## Ag4AuSnBiSb in I212121
PET-MAD-S 1.6 (machine-learned potential) results
average volume per atom: 21.3 Å³ per atom

## AuGa2La in C2/m, no. 12
PET-OMat-S (machine-learned potential) results
average volume per atom: 22.4 Å³ per atom

## CoCu4Pt3 in C2, no. 5
EAM (force field) results
average volume per atom: 12.3 Å³ per atom

## CN3Zr6 in C2, no. 5
DFT (PBEsol) results
average volume per atom: 14.6 Å³ per atom

## LaScSe2 in R-3m, no. 166
PET-MAD-S 1.6 (machine-learned potential) results
average volume per atom: 24.3 Å³ per atom

## AlV3 in P4/mmm, no. 123
DFT (PBEsol) results
average volume per atom: 13.5 Å³ per atom

## Al2In3P4Sb in R3m, no. 160
r2SCAN meta-GGA results
average volume per atom: 25.4 Å³ per atom

## chalcopyrite AlCuS2
PET-OMat-S (machine-learned potential) results
average volume per atom: 18.7 Å³ per atom
measured: volume = 18.57 Å³/atom (diffraction)

## Al4Co2NbRu3 in P4mm, no. 99
r2SCAN meta-GGA results
average volume per atom: 13.2 Å³ per atom

## CsGaSe2 in C2/c, no. 15
PET-MAD-S 1.6 (machine-learned potential) results
average volume per atom: 34.7 Å³ per atom

## Cl6TaTl2 in P-3m1, no. 164
DFT-LDA results
average volume per atom: 23.8 Å³ per atom

## AlZr2 in Cmcm, no. 63
DFT (PBEsol) results
average volume per atom: 20.0 Å³ per atom